Simulation summary

We ran GW (G₀W₀@HSE06) on tetragonal Li2BaSiO4 (barium lithium orthosilicate) (I-42m) (+1% biaxial strain parallel to (100)) and found that its computed smallest direct gap is 7.504 eV and its median energy of the optical transitions is 13.84 eV.
We ran DFT (r2SCAN) on orthorhombic Ba2Sc2O5 (Pbam) (at a pressure of 8 GPa) and found that its onset of strong absorption (10 per μm) is 4.815 eV, its reflectance at 589 nm is 13.00 %, its refractive index at 589 nm is 2.128, its extinction coefficient at 589 nm is 0.000, its refractive index at 193 nm is 2.633 and its extinction coefficient at 193 nm is 1.061.
We ran DFT-PBEsol on tetragonal CrIr2Ni9 (P4/mmm) (remark: without LO-TO splitting) and found that its highest zone-center phonon is 282 cm⁻¹.
When TiTa4W5 (P4/mmm) is calculated with DFT (r2SCAN) (remark: doubtful: two programs disagree under PBEsol), the refractive index at 589 nm is 2.724, the extinction coefficient at 589 nm is 2.656 and the extinction coefficient at 193 nm is 3.435.
We ran HLE17 on monoclinic CdSnGeO5 (C2/c) and found that its electron effective mass is 0.30 electron masses.
When tetragonal OsAl2B2 (P4/mbm) is calculated with optB86b-vdW, the volume is 10.5 Å³ per atom.
We ran MS2 on hexagonal Ba2TlPCl2 (P-6m2) (+4.5% biaxial strain parallel to (0001)) and found that its energy relative to the unstrained cell is 23.52 meV/atom and its mean in-plane stress, positive in tension is 2.428 GPa.
When rhombohedral Ca2AgPt3 (R-3m) is calculated with PBEsol+SOC, the density of states within about 0.2 eV of the Fermi level is 0.592 states/eV per atom.
We ran DFT (r2SCAN) on orthorhombic InAs2Al2P5 (C2221) and found that its volume is 21.1 Å³ per atom.
We ran DFT-PBEsol on Pd4Ni4Pt (I4/mmm) and found that its computed band gap is 0.00 eV.
We ran DFT (LDA) on triclinic CuAgZnBr4 (P1) (P1-ordered, unlike-pair fraction 67%) (remark: doubtful) and found that its hole mass (harmonic mean over directions) is 1.488 m_e.
We ran DFT (r2SCAN) on orthorhombic V2C (vanadium hemicarbide) (Pnma) and found that its reflectance at 589 nm is 56.40 %, its refractive index at 589 nm is 3.887, its extinction coefficient at 589 nm is 3.432, its refractive index at 193 nm is 1.831 and its extinction coefficient at 193 nm is 2.669.
When orthorhombic Zr3GeAs (Cmcm) is calculated with hybrid DFT (HSE06), the lowest optical phonon at the zone centre (negative if imaginary) is 81.18 cm⁻¹.
In experiments on Cu2GeSe3 (Cc), the formation enthalpy is -173.9 kJ/mol (powder, 298 K, EMF with a solid Cu+ electrolyte). When orthorhombic Cu2GeSe3 (copper germanium selenide) (Cmc21) is calculated with DFT-PBEsol, the formation energy is -0.22 eV per atom.
We ran DFT-PBEsol on Ca6Bi2O (Fm-3m) and found that its Poisson's ratio (Hill average) is 0.274, its longitudinal speed of sound in a polycrystal is 3.678 km/s, its transverse speed of sound in a polycrystal is 2.053 km/s and its elastic Debye temperature is 227.7 K.
When monoclinic indium orthotantalate (+2% biaxial strain parallel to (010)) is calculated with WC, the computed band gap is 3.42 eV.